orthorhombic perovskite barium zirconium sulfide (001) surface, 10.4 Å film / PBEsol / ionization energy: 5.81 eV
NbTi2ZrB8 in Cmmm / PBEsol / density of states within about 0.4 eV of the Fermi level: 0.200 states/eV per atom / energy of mixing from ZrNb3B8 and ZrTi3B8 in the P6/mmm structure: -10.08 meV/atom
gallium antimonide (110) surface, 11.0 Å film / revPBE (remark: doubtful: it includes the strain energy of another functional's geometry) / surface energy: 0.40 J/m²
AlCdCuMn (110) surface in P4mm, 4.0 Å film / LDA / work function: 4.52 eV
AuPt in P4/mmm / PBEsol / density of states within about 0.4 eV of the Fermi level: 0.832 states/eV per atom
ZrHfGe2O8 in I-4 / MS2 / calculated widest gap near the Fermi level: 4.260 eV / calculated gap between filled and empty levels: 4.260 eV
SnTiBa2O6 in Amm2, V_Ba^{×}, 30-atom cell / rSCAN (remark: doubtful) / net spin moment of the cell: 2 μB
MoTaGe2Si2 in Amm2 / PET-MAD-S 1.6 (machine-learned potential) / volume: 14.6 Å³ per atom
PbSb2O3S3 in Cm, Pb_Sb^{×}, 27-atom cell / r2SCAN / mean outward shift of the defect site's first shell of neighbours: 0.193 Å / largest shift of a host atom: 0.286 Å
VPb2YO6 (010) surface in Amm2, 9.3 Å film / vdW-DF / electron affinity: 3.59 eV
Cd5S4Se in Cm, As substituting for S (site 1 of 4), 1 in 12 / PBEsol (remark: doubtful: the moment doesn't fit the electron count, so bands are partly filled on this k-mesh) / net spin moment of the cell: 0.552 μB / largest spin moment on one atom: 0.102 μB
Pb4SSeTe2 in Pmm2, S_Se^{×}, 32-atom cell / HSE06@PBE / calculated widest gap near the Fermi level: 0.734 eV / calculated gap between filled and empty levels: 0.734 eV
ZrHf3C2N2 in Pmm2, V_Hf^{×} (site 2 of 3), 32-atom cell, from the pure elements / r2SCAN / formation energy: 4.90 eV
Ga3PAsSb in Imm2 / HSE06@PBE / calculated smallest direct gap: 0.766 eV
Zn7S4Se2Te in R3m, Bi_Zn (site 5 of 7), 1 in 21 / r2SCAN+D4 / calculated gap between filled and empty levels: 0.000 eV
IrTe2 in P-3m1, sheet, 1 layer / PBE / calculated band gap: 0.00 eV; vs lab value: bulk IrTe2 (C2/m): band gap = 0 eV (a metal, no gap)